Within r²SCAN, a F-for-N substitution (F_N) (next to 2 Hf and 4 Ti) in HfTi₇C₂N₂ (Pmm2, no. 25) (substitution level 1/6) is found to have a substitution energy of 0.77 eV.
Within r²SCAN, a Sb-for-Si substitution (Sb_Si) in NbNi₉Si₂ (P4/mmm, no. 123) (substitution level 1/8) is found to have a density of states within about 0.4 eV of the Fermi level of 0.534 states/eV per atom.
Within MACE-MPA-0 (machine-learned potential), a neutral Cl monovacancy (V_Cl) (site 2 of 3) in HMnCl₃ (P1̄, no. 2) (30 atoms per supercell, pure elements as reference) (remark: not the ground state; doubtful: it includes the strain energy of another functional's geometry) is found to have a defect formation energy of 2.96 eV.
Within HSE06, the (110) face of Pd₄Cu₅ (I4/mmm, no. 139) (thickness t = 5.7 Å) (remark: doubtful) is found to have a density of states within about 0.2 eV of the Fermi level of 0.221 states/eV per atom.
Within LDA, the (100) face of Zn₂InAl₂ (I4/mmm, no. 139) (thickness t = 5.9 Å) (remark: doubtful: it includes the strain energy of another functional's geometry) is found to have a surface energy of 0.98 J/m².
The (100) face of CeRuSi₃ (I4mm, no. 107) (thickness t = 10.4 Å) was studied in PBEsol, where its work function equals 4.14 eV.
A Si-for-As substitution (Si_As) in ScPd₅As (P4/mmm, no. 123) (substitution level 1/4) was studied in r²SCAN, where its substitution energy equals -0.79 eV.
Within HSE06, the (101) face of Zr₂Ta₂Rh (I4/mmm, no. 139) (thickness t = 6.5 Å) is found to have a computed band gap of 0.00 eV.
Within r²SCAN, a neutral Ga vacancy (site 2 of 4) in Ga9NAs8 (P31m) (36-atom cell) is found to have a computed gap between filled and empty levels of 0.000 eV.
Within PBEsol, the (100) face of GaS (Pnnm, no. 58) (thickness t = 10.4 Å) is found to have an ionization potential of 5.69 eV. Experiment gives GaS (P63/mmc) an ionisation energy of 6.5 eV (ultraviolet photoemission in ultrahigh vacuum).
Within HLE17, the (0001) face of SrAg₂S₂ (P3̄m1, no. 164) (thickness t = 6.9 Å) is found to have a computed smallest direct gap of 2.067 eV.
YScCu₂Ga₂ (P3̄m1, no. 164) was studied in r²SCAN, where its lattice constant a equals 4.257 Å and its lattice constant c equals 6.797 Å.
The (010) surface of Ir2Al8Ge (C2/m) (14.2 Å film) was studied in rev-vdW-DF2, where its density of states within about 0.2 eV of the Fermi level equals 0.332 states/eV per atom.
Within HSE06, a neutral interstitial H atom (Hᵢ) in Si₉C (I4̄, no. 82) (30-atom simulation cell) is found to have a computed widest gap near the Fermi level of 1.268 eV and a computed gap between filled and empty levels of 0.000 eV.
The (110) face of Ti₂NbIn (Fm3̄m, no. 225) (thickness t = 6.9 Å) was studied in PBEsol, where its density of states within about 0.2 eV of the Fermi level equals 1.553 states/eV per atom.
Within optB88-vdW, a neutral Al-on-P antisite (site 7 of 8) in Ga3Al5P8 (R3m) (48-atom cell) is found to have a computed widest gap near the Fermi level of 0.583 eV and a computed gap between filled and empty levels of 0.000 eV.